Q: What does r2SCAN+rVV10 give for SnTe2 [P63mc]?
A: The volume is 31.9 Å³ per atom.

Task: estimate the HSE06 result for Pb2SnO4 [I4/mmm, no. 139].
Answer: volume 15.1 Å³ per atom

Q: What does SevenNet-l3i5 (machine-learned potential) give for Ca3MgO12 [C2, no. 5]?
A: The volume is 12.2 Å³ per atom.

Q: What does PBEsol give for Ti5Al2C2N [R-3m, no. 166]?
A: The volume is 12.6 Å³ per atom.

Task: estimate the SevenNet-l3i5 (machine-learned potential) result for TaV3B4 [Pm, no. 6].
Answer: volume 9.7 Å³ per atom

Task: estimate the PBEsol result for ordered ScPdCuGa0.5Al0.25In0.25 [I-42m, no. 121].
Answer: volume 15.5 Å³ per atom

Q: What does optPBE-vdW give for AgBi [Cmcm, no. 63]?
A: The volume is 25.4 Å³ per atom.

Q: What does TM give for LaIrH6 [R-3m]?
A: The volume is 9.0 Å³ per atom.

Q: What does HSE06 give for ordered Si1.5Sn0.5C [P3m1, no. 156] (biaxially strained by +1.5% in the (0001) plane)?
A: The volume is 15.5 Å³ per atom.

In experiments on unstrained Cu2ZnGeSe4 (I-42m), the volume is 21.73 Å³/atom (diffraction).
Task: estimate the SevenNet-0+D3(BJ) (machine-learned potential) result for stannite-type Cu2ZnGeSe4 (biaxially strained by +1% in the (100) plane).
Answer: volume 21.7 Å³ per atom

Q: What does HSEsol+SOC give for NbIr2Co [Ama2, no. 40]?
A: The volume is 13.5 Å³ per atom.

Task: estimate the MACE-MPA-0 (machine-learned potential) result for Cs2TaOI5 [I4mm].
Answer: volume 49.1 Å³ per atom

Task: estimate the PET-MAD-S 1.6 (machine-learned potential) result for Nb3W6Ta2Mo [Immm] (at 4.5 GPa).
Answer: volume 16.3 Å³ per atom

Q: What does r2SCAN give for Co3Ni [I4/mmm] (+2% uniaxial strain along [110])?
A: The volume is 10.8 Å³ per atom.

Task: estimate the rev-vdW-DF2 result for TiZrSnSe6 [P312, no. 149].
Answer: volume 24.5 Å³ per atom

Task: estimate the r2SCAN result for Ca3Al3Si2NbO14 [P321, no. 150].
Answer: volume 11.9 Å³ per atom

Q: What does CHGNet 0.3.0 (machine-learned potential) give for LiRuSi2O6 [R3, no. 146]?
A: The volume is 8.7 Å³ per atom.

Experimentally, AuCu (P4/mmm) has a volume of 14.39 Å³/atom (diffraction).
Q: What does r2SCAN give for L10 AuCu?
A: The volume is 14.5 Å³ per atom.

Task: estimate the PET-OMAD-S (machine-learned potential) result for Hg3Cu7 [C2/m, no. 12] (+3% uniaxial strain parallel to [001]).
Answer: volume 14.1 Å³ per atom

Experiment gives SiO2 (P41212) a volume of 14.40 Å³/atom (338 K, diffraction).
Q: What does rigid-ion Morse (force field) give for alpha-cristobalite SiO2?
A: The volume is 13.3 Å³ per atom.

Q: What does r2SCAN give for Sr3HfFeRuO9 [P3m1, no. 156] (remark: doubtful)?
A: The volume is 12.1 Å³ per atom.

Task: estimate the PET-OMAD-S (machine-learned potential) result for NaLaTi2O6 [P4/mmm] (-1% biaxial strain in the (100) plane).
Answer: volume 11.5 Å³ per atom

In the lab, WO3 (P21/c) shows a volume of 13.22 Å³/atom (diffraction).
Task: estimate the PBEsol result for WO3 [P-421m].
Answer: volume 14.0 Å³ per atom

Task: estimate the PBEsol result for La3In4Ge2 [C2/m, no. 12].
Answer: volume 26.6 Å³ per atom